First-principles data

formula & symmetry & case & lab value & theory & remark & result \\
\hline
pyrochlore-type indium disilicate & - & (001) in-plane biaxial strain of +1% & - & r²SCAN & - & strain-induced change in total energy 2.756 meV per atom; mean in-plane normal stress in the tension-positive convention 4.996 GPa \\
W6SnPb & Pm-3 & - & - & r²SCAN & - & electronic DOS in a window of about ±0.2 eV centered on the Fermi energy 0.511 states/eV per atom \\
Zn$_{3}$In$_{2}$Se$_{6}$ & R3, No. 146 & uniaxial strain ∥ [11-20]: +1.5% & - & HSE & - & calculated bandgap 1.89 eV \\
lithium niobite & P6$_{3}$/mmc, No. 194 & uniaxial strain ∥ [1-100]: -3% & unstrained LiNbO2 (P63/mmc): volume = 9.66 Å³/atom (diffraction) & GGA-PBEsol & - & volume per atom 9.2 A^3/atom \\
CdMg$_{2}$SSe$_{2}$ & Imm2, No. 44 & - & - & r²SCAN & - & ΔH$_{f}$ -1.27 eV/atom \\
Ti2FeIr2PdZnGa & I212121 & ε_[100] = +2.4%, uniaxial & - & r²SCAN & doubtful & volume per atom 14.0 A^3/atom \\
Pt6CdAl & P4/mmm & - & - & GGA-PBEsol & - & lowest optical-branch frequency at the BZ center (negative for an imaginary mode) 73.28 cm-1 \\
Cr$_{2}$Co$_{3}$Ir$_{3}$ & Fmmm, No. 69 & - & - & GGA-PBEsol & doubtful & lattice parameter a 7.140 Å; b-axis lattice constant 7.314 Å; unit-cell edge length c 7.343 Å; mass per unit volume 14.85 g cm⁻³; avg. NN distance r$_{NN}$ 2.555 Å; shortest Cr–neighbor distance in the first coordination shell 2.555 Å \\
MgSnP$_{2}$O$_{8}$ & C2/m, No. 12 & (010) in-plane biaxial strain of -1% & - & MACE-MPA-0 (machine-learned potential) & - & strain-induced change in total energy 0.931 meV per atom; mean in-plane normal stress in the tension-positive convention -1.273 GPa \\
TiFeB$_{2}$ & P2$_{1}$/c, No. 14 & - & - & r²SCAN & - & mass per unit volume 5.523 g cm⁻³; avg. NN distance r$_{NN}$ 1.985 Å; lattice parameter a 5.942 Å; b-axis lattice constant 4.355 Å; unit-cell edge length c 5.824 Å; ∠(a, c) of the conventional cell 90.30 degrees \\
Zn$_{2}$Pt$_{3}$ & R-3m, No. 166 & - & - & r²SCAN & - & mass per unit volume 16.06 g cm⁻³; avg. NN distance r$_{NN}$ 2.652 Å; lattice parameter a 2.785 Å; unit-cell edge length c 33.05 Å; average distance from the Zn site to its 12 nearest neighbors 2.721 Å \\
Hg$_{2}$BeSTe$_{2}$ & I-4m2, No. 119 & - & - & PET-MAD-S 1.6 (machine-learned potential) & - & modulus of rigidity (Hill average) 20.27 GPa; Young's modulus E in the Hill approximation 53.56 GPa; stiffness matrix element C11 80.34 GPa; stiffness matrix element C12 23.80 GPa; stiffness matrix element C13 42.71 GPa; stiffness matrix element C33 70.70 GPa \\
FeTi2Ge2 & P4/mbm & - & - & GGA-PBEsol & - & electronic DOS in a window of about ±0.2 eV centered on the Fermi energy 0.619 states/eV per atom; spin polarization near E$_{F}$ -0.28 %; maximum local spin moment 1.244 Bohr magnetons; magnetocrystalline anisotropy energy (MAE, easy axis positive) -0.004 meV per atom; E$_{MCA}$/V (easy axis positive) -0.048 MJ/m³; orbital moment m$_{orb}$ of the most strongly magnetic element 0.028 Bohr magnetons \\
MgErNi4 & F-43m & - & - & PBEsol+SOC & - & net magnetic moment μ 0.46 μB per atom \\
Pb$_{2}$V$_{3}$O$_{8}$ & C2/m, No. 12 & - & - & r²SCAN & - & mass per unit volume 6.621 g cm⁻³; avg. NN distance r$_{NN}$ 1.940 Å; lattice parameter a 12.28 Å; b-axis lattice constant 6.097 Å; unit-cell edge length c 4.965 Å; ∠(a, c) of the conventional cell 110.3 degrees \\
aluminum telluride & Imm2, No. 44 & - & Al2Te3 (disordered-vacancy wurtzite type, P63mc): density = 4.54 g/cm³ & HSE & - & lattice parameter a 4.182 Å; b-axis lattice constant 12.66 Å; unit-cell edge length c 6.144 Å; mass per unit volume 4.460 g cm⁻³; avg. NN distance r$_{NN}$ 2.592 Å \\